Ba2CuAl4Si3 (space group P-4m2); r²SCAN; formation energy per atom -0.27 eV/atom
Ta2WGa2 (space group P4/mbm); r²SCAN; formation energy per atom -0.22 eV/atom
h-magnesium oxide (space group P63/mmc); r²SCAN; formation energy per atom -2.91 eV/atom; vs experimental value: MgO (Fm-3m): formation enthalpy -601.7 kJ/mol (298 K, Kubaschewski thermochemical tables)
LaBr2Cl (space group P21/m); r2SCAN+rVV10; formation energy per atom -2.49 eV/atom
Y3Ni3Al8 (space group C2/m); r²SCAN; formation energy per atom -0.55 eV/atom
Fr3Sb (space group P63/mmc); r2SCAN+rVV10; formation energy per atom -0.48 eV/atom
Sr2YZn6 (space group P6/mmm); r²SCAN; formation energy per atom -0.27 eV/atom
V6Ni7 (space group R-3m); r²SCAN; formation energy per atom -0.17 eV/atom
TaV2Sb (space group Ama2); r²SCAN; formation energy per atom -0.20 eV/atom
BaAg2Zn (space group R3m); r²SCAN; formation energy per atom -0.20 eV/atom
C15H18N4O2 (space group P-1); r2SCAN+rVV10; formation energy per atom -0.16 eV/atom
ZrSnSe4 (space group Cmc21); r2SCAN+rVV10; formation energy per atom -0.96 eV/atom
Ag13Ga5 (space group Pm); r²SCAN; formation energy per atom -0.01 eV/atom
Sc2ZrNiIr2Al3 (space group Amm2); r²SCAN; formation energy per atom -0.89 eV/atom
BaPdCu2Ga4 (space group R-3m); r²SCAN; formation energy per atom -0.35 eV/atom
BaAg3Ga2 (space group Cmcm); r²SCAN; formation energy per atom -0.27 eV/atom
BaY2Ag3 (space group P4/mmm); r²SCAN; formation energy per atom -0.27 eV/atom
MgAu2 (space group Cmcm); r²SCAN; formation energy per atom -0.47 eV/atom
BaZnInGa2 (space group Imm2); r²SCAN; formation energy per atom -0.45 eV/atom
La3Ni2In7 (space group Cmmm); r²SCAN; formation energy per atom -0.54 eV/atom
LaEu3Si4 (space group Pmm2); r²SCAN; formation energy per atom -0.72 eV/atom
Sr3Pd2Au3 (space group Cmcm); r²SCAN; formation energy per atom -0.73 eV/atom
YMg14Sn (space group Amm2); r²SCAN; formation energy per atom -0.06 eV/atom
Ba2PtSn3 (space group Fmmm); r²SCAN; formation energy per atom -0.80 eV/atom
Ti3NbC2As2 (space group P3m1); r²SCAN; formation energy per atom -0.96 eV/atom
Ba3Pt7In2 (space group R-3m); r²SCAN; formation energy per atom -0.78 eV/atom
La2SeSF2 (space group P4mm); r²SCAN; formation energy per atom -3.39 eV/atom
LiSbBr4 (space group P2/m); r2SCAN+rVV10; formation energy per atom -0.99 eV/atom
LiIrTl2H6 (space group P-3m1); r²SCAN; formation energy per atom -0.17 eV/atom
K3Na3CrBr8 (space group C2/m); r2SCAN+U+rVV10; formation energy per atom -1.68 eV/atom
Pd4Ag3Zn (space group I4/mmm); r²SCAN; formation energy per atom -0.20 eV/atom
C16H22N8O (space group C2); r2SCAN+rVV10; formation energy per atom -0.13 eV/atom